Calculated properties

At the r²SCAN+D3(BJ) level, TiNbCN (P4/mmm, tetragonal) shows a Debye characteristic temperature from elastic data of 855.3 K. At the DFT (PBEsol) level, NaCl-type lanthanum monoselenide shows a Debye characteristic temperature from elastic data of 253.7 K. Experimentally, LaSe (Fm-3m) has a Debye temperature of 231 K (calorimetric, low-temperature specific heat). At the DFT (PBEsol) level, Zn3STe2 (I-4m2) shows a Debye characteristic temperature from elastic data of 252.2 K. At the DFT (PBEsol) level, Ru2Rh (P-3m1) shows a Debye characteristic temperature from elastic data of 559.2 K. According to DFT (PBEsol), D022 niobium trialuminide has a Debye characteristic temperature from elastic data of 641.8 K. According to DFT (PBEsol), TaRuRhTi (P4mm, tetragonal) has a Debye characteristic temperature from elastic data of 365.9 K. According to DFT (PBEsol), magnesium tin nitride (MgSnN₂) (R3̄m, rhombohedral) has a Debye characteristic temperature from elastic data of 650.3 K. At the PET-OMAD-S (machine-learned potential) level, In2AlAs3 (Imm2) shows a Debye characteristic temperature from elastic data of 258.4 K. At the SevenNet-l3i5 (machine-learned potential) level, Cu₃LaAl₂O₆ (C2/m, monoclinic) shows a Debye characteristic temperature from elastic data of 459.2 K. According to DFT (PBEsol), magnesium germanium nitride (MgGeN₂) (P3m1, trigonal) (+1.5% biaxial strain in the (0001) plane) has a Debye characteristic temperature from elastic data of 579.1 K. At the DFT (PBEsol) level, WC-type tantalum carbide shows a Debye characteristic temperature from elastic data of 476.7 K. Experimentally, TaC (Fm-3m) has a Debye temperature of 489 K (calorimetric, computed per mole of metal atoms only, low-temperature specific heat). According to DFT (PBEsol), NbRu2Al (P4/mmm) has a Debye characteristic temperature from elastic data of 495.3 K. At the r2SCAN meta-GGA level, TiNbMoRh (F4̄3m, cubic) shows a Debye characteristic temperature from elastic data of 430.5 K. At the DFT (PBEsol) level, InAl₂P₂Sb (P3m1, trigonal) shows a Debye characteristic temperature from elastic data of 292.5 K. At the DFT (PBEsol) level, Y₂ScInN₄ (R3̄m, rhombohedral) shows a Debye characteristic temperature from elastic data of 584.8 K. According to DFT (PBEsol), YAu (Pm3̄m, cubic) (on the lattice of YCu) has a Debye characteristic temperature from elastic data of 228.2 K. At the DFT (PBE) level, TiAlN₂ (P4̄m2, tetragonal) shows a Debye characteristic temperature from elastic data of 697.4 K. According to r2SCAN meta-GGA, HfWN (P3m1, trigonal) has a Debye characteristic temperature from elastic data of 412.1 K. According to RPBE, IrRhAl₂ (P4/mmm, tetragonal) (1 + 1 superlattice) has a Debye characteristic temperature from elastic data of 411.4 K. At the r2SCAN meta-GGA level, NiCuRu (P3m1, trigonal) shows a Debye characteristic temperature from elastic data of 449.7 K. At the DFT (PBEsol) level, ScGa2AlN4 (P-4m2) shows a Debye characteristic temperature from elastic data of 567.1 K. At the DFT (PBEsol) level, Al₂PAs (P4̄m2, tetragonal) shows a Debye characteristic temperature from elastic data of 442.6 K. At the DFT (PBEsol) level, Ca₂AsI (R3̄m, rhombohedral) shows a Debye characteristic temperature from elastic data of 246.9 K. At the DFT (PBEsol) level, AlB2-type NbB2 (P6/mmm) (at 8 GPa) shows a Debye characteristic temperature from elastic data of 915.9 K. In the lab, NbB2 (P6/mmm) at ambient pressure shows a Debye temperature of 720 K (300 K). At the DFT (PBEsol) level, Zr2CP (P-3m1) shows a Debye characteristic temperature from elastic data of 452.1 K. According to DFT (PBEsol), RhAgCu₂ (P3m1, trigonal) has a Debye characteristic temperature from elastic data of 339.4 K. At the DFT (PBEsol) level, CdZnSe₂ (P4̄m2, tetragonal) (-1% uniaxial strain along [001]) shows a Debye characteristic temperature from elastic data of 219.7 K. At the DFT (PBEsol) level, ZrWN (P3m1, trigonal) (on the lattice of ZrWC) shows a Debye characteristic temperature from elastic data of 421.3 K. According to DFT (PBEsol), Sc₃GaN₄ (Cm, monoclinic) has a Debye characteristic temperature from elastic data of 550.9 K. At the r2SCAN meta-GGA level, sudburyite (PdSb) (P63/mmc) shows a Debye characteristic temperature from elastic data of 238.2 K. At the DFT (PBEsol) level, NiRhAl (P3m1) shows a Debye characteristic temperature from elastic data of 472.9 K.